{"compound": "Li2NiO8W2", "space_group": "No. 2", "system": "biaxially strained by -1.5% in the (010) plane", "method": "LDA+U", "magnetic moment [μ_B/atom]": 0.15}
{"compound": "Ca2N2Zn", "space_group": "No. 139", "system": "under uniaxial strain of +2.4% in the [110] direction", "method": "PET-MAD-S 1.6 (machine-learned potential)", "total energy per atom referenced to zero strain [meV per atom]": 3.509, "applied uniaxial stress (σ > 0 for tension) [GPa]": 2.827}
{"compound": "lutetium disilicate (Lu2Si2O7)", "space_group": "No. 12", "method": "PBE+D3(BJ)", "calculated E_gap [eV]": 4.79, "expt.": "optical gap = 7.15 eV (10 K, exciton peak in synchrotron VUV luminescence excitation)"}
{"compound": "HfN2V", "space_group": "No. 187", "system": "biaxially strained by -1.2% in the (0001) plane", "method": "PBEsol", "density of states within about 0.2 eV of the Fermi energy [states/eV per atom]": 0.384, "⟨v_F⟩ [10⁵ m/s]": 3.460, "total energy per atom referenced to zero strain [meV per atom]": 5.624, "direction-averaged in-plane stress σ_ip (positive for tension) [GPa]": -7.784}
{"compound": "Hg7Pd", "space_group": "No. 25", "method": "PBEsol", "remark": "doubtful", "mean nearest-neighbor separation [Å]": 2.874, "lattice parameter b [Å]": 4.642}
{"compound": "Ca2F6KRb", "space_group": "No. 225", "system": "under uniaxial strain of +1% in the [001] direction", "method": "r2SCAN", "calculated minimum direct energy gap [eV]": 7.191}
{"compound": "B12BaSi", "space_group": "No. 123", "method": "SevenNet-l3i5 (machine-learned potential)", "atomic volume [Å³/atom]": 10.6}
{"compound": "w-boron nitride", "space_group": "No. 186", "method": "rev-vdW-DF2", "atomic volume [Å³/atom]": 5.9, "expt.": "BN (F-43m): volume = 5.91 Å³/atom (diffraction)"}